Computed values

AlVAs2Br2 (I-4m2), +2% biaxial strain in the (001) plane
functional: MACE-MPA-0 (machine-learned potential)
volume: 23.8 Å³ per atom

TaWS₄ (P-6m2)
functional: rev-vdW-DF2
formation energy: -1.07 eV per atom

2H-WS₂, +3% (0001) biaxial strain
functional: LDA
remark: without LO-TO splitting
highest zone-center phonon frequency: 427 cm⁻¹
expt.: unstrained WS2 (P63/mmc): highest zone-centre phonon 438.3 cm⁻¹ (powder, 300 K, infrared reflectance)

Pb₂TiCrO₆ (P4/mmm)
functional: WC
volume: 11.7 Å³ per atom

Cd₅S₂SeTe₂ (R3m), under uniaxial strain of -0.75% in the [0001] direction
functional: Stillinger-Weber (force field)
lowest optical phonon at the zone centre (negative if imaginary): 36.24 cm⁻¹

Nb₂CB (R-3m)
functional: r²SCAN
formation energy: -0.67 eV per atom

InGaAl₃P₅ (Imm2), (010)-plane biaxial strain: +2.4%, cell clamped out of plane
functional: PBE+D4
mean electron effective mass: 0.38 electron masses

GaBP₂ (P3m1), -1% (0001) biaxial strain
functional: LDA
volume: 15.0 Å³ per atom

CdSnO₂ (Pm)
functional: PBEsol
theoretical band gap: 0.44 eV

Ca₂Cu₆P₅ (I4/mmm), +2% (001) biaxial strain
functional: AM05
density of states within about 0.4 eV of the Fermi level: 0.207 states/eV per atom

Ge2SbInS5 (P3m1)
functional: rev-vdW-DF2
volume: 21.8 Å³ per atom

SnSSe (P-3m1), lattice fixed to that of MoSSe
functional: r²SCAN+SOC
density of states at the Fermi level: 0.464 states/eV per atom

La₂Cu₉Mn₃As₇ (Pm)
functional: PBE
volume: 16.4 Å³ per atom
expt.: La2Cu9Mn3As7 (P-6): volume 16.37 Å³/atom (173 K, diffraction)

Hf₂N (P4₂/mnm)
functional: PBEsol
lowest optical phonon at the zone centre (negative if imaginary): 15.84 cm⁻¹

Ga₃AlN₄ (P-43m), (110)-plane biaxial strain: +3%, cell clamped out of plane
functional: LDA
theoretical band gap: 1.98 eV
expt.: Al0.25Ga0.75N (alloy): optical gap 4.2 eV (film, nanostructure, 10 K, approximate absorption edge, waveguide layer in GaN quantum dot heterostructure, photoluminescence excitation)

CrMoC₂ (P4/mmm)
functional: PBEsol
lowest optical phonon at the zone centre (negative if imaginary): 170.1 cm⁻¹

ZrZn₂ (Fd-3m), lattice fixed to that of TaZn₂
functional: r²SCAN+SOC
theoretical band gap: 0.00 eV
expt.: unstrained ZrZn2 (cubic Laves, MgCu2 type, Fd-3m): band gap 0 eV (a metal, no gap)

Mg₅Cd₂O₇ (I4/mmm), -3% (001) biaxial strain
functional: PET-MAD-S 1.6 (machine-learned potential)
volume: 10.3 Å³ per atom

Fe₃AlSi (Pm-3m)
functional: PBE
largest spin moment on one atom: 1.760 μB

MgGeO₃ (C2/m), -1% (001) biaxial strain
functional: rigid-ion Morse (force field)
volume: 10.9 Å³ per atom
expt.: unstrained MgGeO3 (C2/c): volume 10.88 Å³/atom (293 K, diffraction)

In₂BAlN₄ (I-4), +2% (001) biaxial strain
functional: PBEsol+D3
remark: doubtful
hole mass (harmonic mean over directions): 0.425 m_e

CaMgAsI (Pmm2)
functional: GW (G0W0 from PBE)
theoretical smallest direct gap: 2.341 eV

InTe (R3m)
functional: PBE+D4
remark: without LO-TO splitting
highest zone-center phonon frequency: 205 cm⁻¹

ScSb₃SeTe₅ (Pm)
functional: PBE+D3(BJ)
mean distance from the Sc site to its 6 nearest neighbours: 2.897 Å

MgCoO₂ (Cm)
functional: PBE
remark: not the ground state
net magnetic moment: 0.75 μB per atom

NbVO₅ (Cm), -1.2% (001) biaxial strain
functional: PBEsol
volume: 12.8 Å³ per atom

hcp Ru (P63/mmc), -0.8% biaxial strain in the (10-10) plane
functional: PET-OMat-S (machine-learned potential)
volume: 13.6 Å³ per atom
expt.: unstrained Ru (P63/mmc): volume 13.55 Å³/atom (diffraction)

Fe₃Co₂Pt (Cmmm)
functional: PBEsol
remark: doubtful: it includes the strain energy of another functional's geometry
formation energy: 0.01 eV per atom

Ti2SiGe (Pmmm), +0.8% uniaxial strain along [100]
functional: PBEsol
density of states within about 0.2 eV of the Fermi level: 0.583 states/eV per atom
energy relative to the unstrained cell: 0.309 meV/atom
uniaxial stress, positive in tension: 0.855 GPa

TiPtS₄ (P2/m)
functional: PBE+D3(BJ)
volume: 18.2 Å³ per atom

FeCoAgPb (F-43m)
functional: PBE
mean Fermi velocity: 2.965 10⁵ m/s
largest spin moment on one atom: 2.942 μB

Cd₂ZnSe₃ (I-4m2), +2% (001) biaxial strain
functional: r²SCAN
volume: 27.0 Å³ per atom